Calculated properties

Al2PAs in Pmc21, at 6 GPa
functional: r²SCAN
calculated min. direct gap: 2.102 eV

LiCdInSe3 in Cm, +1.2% biaxial strain in the (001) plane
functional: M05-2X
calculated min. direct gap: 4.287 eV

Ga2CuLiSe4 in I-42m, +0.5% uniaxial strain along [100]
functional: DSH
calculated min. direct gap: 2.134 eV

α-GeTe, -0.5% uniaxial strain along [1-100]
functional: HSE06
calculated min. direct gap: 1.032 eV
ΔE vs. the undeformed cell: 0.155 meV/atom
longitudinal stress in uniaxial tension (+) or compression (−): -0.355 GPa

Cs2ZnH4 in I4/mmm
functional: HSE06
calculated min. direct gap: 2.820 eV

Mg2SrH6 in P-31m, -2.25% biaxial strain in the (11-20) plane
functional: HISS
calculated min. direct gap: 4.498 eV
ΔE vs. the undeformed cell: 2.995 meV/atom
mean biaxial stress (tension positive): -1.694 GPa

chalcopyrite MgSiAs2
functional: v2-sregTM
calculated min. direct gap: 1.337 eV
experiment: band gap 1.83 eV

NaKPdC2 in P3m1
functional: LDA
calculated min. direct gap: 1.061 eV